r2SCAN+D3 run on spinel Sn3N4 [Fd-3m, cubic] finished: E_form = 0.00 eV per atom
DFT-PBE run on SnSr2Se5 [P21212, orthorhombic] finished: E_form = -1.18 eV per atom
SCAN run on orthorhombic SnCaO3 finished: E_form = -2.48 eV per atom
B3LYP run on SnCsI3 [Pnma, orthorhombic] (remark: it relaxed far from the starting structure) finished: E_form = -1.06 eV per atom
DFT (r2SCAN) run on Tl3PS4 [Pnma] finished: E_form = -0.53 eV per atom
vdW-DF3-opt2 run on YAu2 [I4/mmm] finished: E_form = -0.92 eV per atom [expt.: formation enthalpy = -253.8 kJ/mol (high-temperature direct synthesis calorimetry)]
r2SCANh run on Bi2Rb [Fd-3m, cubic] finished: E_form = -0.35 eV per atom
DFT (r2SCAN) run on Be2SiO4 [R-3] finished: E_form = -3.01 eV per atom [expt.: formation enthalpy = -2145 kJ/mol, or -3.176 eV/atom (trigonal)]
DFT-PBE run on Bi7O5F11 [C2] finished: E_form = -2.03 eV per atom
optB88-vdW run on C14 Laves phase Cr2Ti finished: E_form = -0.09 eV per atom
HSEsol run on sodium β-alumina (Al11NaO17) finished: E_form = -3.17 eV per atom
vdW-DF-cx run on γ′-Ni3Al [Pm-3m] finished: E_form = -0.44 eV per atom [expt.: formation enthalpy = -153.1 kJ/mol, or -0.3967 eV/atom (cubic, 298 K)]
r2SCAN0 run on InTe [Fm-3m] finished: E_form = -0.40 eV per atom [expt.: InTe (I4/mcm): formation enthalpy = -71.2 kJ/mol, or -0.369 eV/atom (298.15 K, direct synthesis in a calorimetric bomb)]
vdW-DF2 run on half-Heusler BiPtLu finished: E_form = -0.92 eV per atom
rVV10 run on BiVO8Se2 [P21/c, monoclinic] finished: E_form = -1.46 eV per atom
HSEsol run on Al2MnO4 spinel finished: E_form = -2.93 eV per atom [expt.: formation enthalpy = -501.4 kcal/mol (spinel, 298 K)]
DFT-PBEsol run on Ba2RbP5O15 [Pc, monoclinic] finished: E_form = -2.54 eV per atom
LAK run on Zn2SiO4 [R-3] finished: E_form = -2.33 eV per atom [expt.: formation enthalpy = -1636.5 kJ/mol (willemite, 298 K)]
PBE0 run on FeCuS2 [I-42d, tetragonal] finished: E_form = -0.59 eV per atom [expt.: formation enthalpy = -190.4 kJ/mol (tetragonal, 298 K)]
r2SCAN0 run on C15 Co2Nb [Fd-3m, cubic] finished: E_form = -0.05 eV per atom [expt.: formation enthalpy = -13.7 kcal/mol (298 K)]
SCAN run on CrPbO4 [P21/c, monoclinic] finished: E_form = -1.74 eV per atom [expt.: formation enthalpy = -930.9 kJ/mol (298.15 K)]
PBE0 run on pseudobrookite Ti2MgO5 finished: E_form = -3.17 eV per atom [expt.: formation enthalpy = -2508.1 kJ/mol, or -3.2493 eV/atom (298 K)]
DFT-PBE run on ZnEu2BaO5 [Pnma, orthorhombic] finished: E_form = -2.47 eV per atom
hybrid DFT (HSE06) run on AlNiY [P-62m, hexagonal] finished: E_form = -0.62 eV per atom